Calculated properties

We ran HSEsol on NaCl-type potassium bromide and found that its C33 is 37.8 GPa, its C44 is 5.3 GPa and its C66 is 5.3 GPa. When it is measured, the C44 is 5.07 GPa (cubic, single crystal, 298 K).

We ran AM05 on CeCoIn5 (P4/mmm) and found that its C33 is 142 GPa, its C44 is 43.6 GPa and its C66 is 51.5 GPa.

We ran HSE06 on AlB2-type ScB2 (P6/mmm) and found that its C33 is 410 GPa, its C44 is 196 GPa and its C66 is 243 GPa.

We ran rev-vdW-DF2 on half-Heusler titanium cobalt antimonide and found that its C33 is 268 GPa, its C44 is 68.5 GPa and its C66 is 68.5 GPa.

When beta-brass (ZnCu) is calculated with RPBE, the C33 is 108 GPa, the C44 is 79.4 GPa and the C66 is 79.4 GPa. Experiment gives ZnCu (Pm-3m) a C44 of 82 GPa (B2, single crystal, 298 K).

We ran r²SCAN on eulytite (bismuth orthosilicate) and found that its C33 is 145 GPa, its C44 is 53.8 GPa and its C66 is 53.8 GPa.

We ran BEEF-vdW on NaCl-type barium monoxide and found that its C33 is 113 GPa, its C44 is 36.1 GPa and its C66 is 36.1 GPa. As measured, BaO (Fm-3m) has a C44 of 34 GPa (single crystal, single-crystal ultrasonics).

We ran HSEsol on 2H-molybdenum diselenide (P63/mmc, #194) and found that its C33 is 22.6 GPa, its C44 is 11.8 GPa and its C66 is 77.3 GPa. Experiment gives it a C33 of 54.9 GPa (femtosecond pump-probe), a C44 of 17.75 GPa (Raman spectroscopy) and a C66 of 71 GPa (single crystal, micro-Brillouin light scattering).